Computed values

## cubic KTaO₃, -0.75% biaxial strain in the (001) plane
PBEsol results
calculated band gap: 2.10 eV
observed: KTaO3 (Pm-3m): band gap 3.6 eV (n-type)

## tetragonal Pb₂TeSe (P4/mmm)
LDA results
calculated band gap: 0.00 eV
observed: PbSe0.5Te0.5 (alloy, Fm-3m): band gap 0.3 eV (300 K, optical gap)

## hexagonal HfB₂ (P6/mmm), on the lattice of TiB2
PBEsol results
calculated band gap: 0.00 eV
observed: unstrained HfB2 (phase not stated): band gap 0 eV (metallic, no gap)

## rhombohedral NaNCS (R3m)
HSE06@PBE results
calculated band gap: 4.87 eV

## alpha-AlF₃
HSE06@PBE results
calculated band gap: 10.28 eV
observed: band gap 11.0 eV (approximate value)

## rock-salt LiCl
PBE+D3 results
calculated band gap: 6.51 eV
observed: band gap 9.4 eV (NaCl structure)

## MgHgS2 (P-4m2), -1% biaxial strain in the (001) plane
GW (G₀W₀@PBE) results
calculated band gap: 1.98 eV

## alpha-cristobalite SiO2 (P41212), at 6 GPa
HSE06@PBE results
calculated band gap: 7.82 eV
observed: SiO2 (amorphous, fused silica) at ambient pressure: band gap 9.0 eV (298 K)

## anatase TiO₂
LDA results
calculated band gap: 1.95 eV
observed: band gap 3.2 eV (anatase, bulk value)

## CdHgSe2 (P3m1)
PW91 results
calculated band gap: 0.00 eV

## rhombohedral Ge₂STe (R3m), -0.75% biaxial strain in the (0001) plane
PBE0@PBE results
calculated band gap: 1.30 eV

## tetragonal Hf₂Al (I4/mcm), on the lattice of Hf2Ni
PBE results
calculated band gap: 0.00 eV

## tetragonal Ta₂Si (I4/mcm)
LDA+SOC results
calculated band gap: 0.00 eV
observed: band gap 0 eV (metallic, no gap)

## trigonal Cd₂SSe (P3m1)
revTPSS results
calculated band gap: 0.96 eV

## 3C-SiC (F-43m), +2% uniaxial strain along [110]
r2SCAN results
calculated band gap: 1.55 eV
observed: unstrained SiC (3C, F-43m): band gap 2.2 eV (298 K)

## ZnO, at 12 GPa
B3LYP results
calculated band gap: 3.07 eV
observed: ZnO (P63mc) at ambient pressure: band gap 3.44 eV (0 K, direct)

## rhombohedral NaNCO (R3m), +1.5% biaxial strain in the (0001) plane, other dimensions held
PBE0@PBE results
calculated band gap: 6.66 eV

## tetragonal B₂NP (P-4m2), +0.5% uniaxial strain along [001]
GW (G₀W₀@PBEsol) results
calculated band gap: 1.35 eV

## trigonal SrMg₂As₂ (P-3m1)
PBE results
calculated band gap: 1.31 eV

## B2 AuY
PBE+SOC results
calculated band gap: 0.00 eV

## zinc-blende BP (F-43m)
HSE06@PBE results
calculated band gap: 1.96 eV
observed: band gap 2.0 eV (adamantine, 300 K)

## niningerite (MgS), +1% biaxial strain in the (001) plane
PBE+D3(BJ) results
calculated band gap: 2.58 eV

## β-Li₃Sb, -1.6% biaxial strain in the (001) plane
LDA results
calculated band gap: 0.70 eV
observed: unstrained Li3Sb (β, Fm-3m): band gap 1.25 eV

## cubic CaCl₂ (Fm-3m)
HSE06@PBE results
calculated band gap: 6.44 eV
observed: CaCl2 (Pnnm): band gap 10.5 eV (single crystal, XPS and quantum yield)

## tetragonal CdZnS₂ (P-4m2), -2.4% biaxial strain in the (001) plane
HSE06@PBE results
calculated band gap: 2.51 eV

## GaBP2 (R3m), +2% biaxial strain in the (0001) plane
PBE0@PBE results
calculated band gap: 1.96 eV

## AlN, +0.5% biaxial strain in the (10-10) plane
PBEsol results
calculated band gap: 4.04 eV
observed: unstrained AlN (2H, P63mc): band gap 6.2 eV (direct)

## rhombohedral CaCdC₂O₆ (R-3), on the lattice of CaMgC2O6
PBE0@PBE results
calculated band gap: 6.91 eV

## tetragonal Cd₂HgSeTe₂ (I-4m2)
B3LYP results
calculated band gap: 1.04 eV

## rock-salt CsF (Fm-3m)
r2SCAN results
calculated band gap: 6.11 eV
observed: band gap 10.0 eV

## rutile SnO2 (P42/mnm), -3% biaxial strain in the (001) plane, other dimensions held
HSE06+D3(BJ) results
calculated band gap: 3.45 eV
observed: unstrained SnO2 (rutile, P42/mnm): band gap 3.5 eV

## tetragonal ScAlN₂ (P-4m2), -2.4% biaxial strain in the (001) plane, other dimensions held
r2SCAN+rVV10 results
calculated band gap: 2.43 eV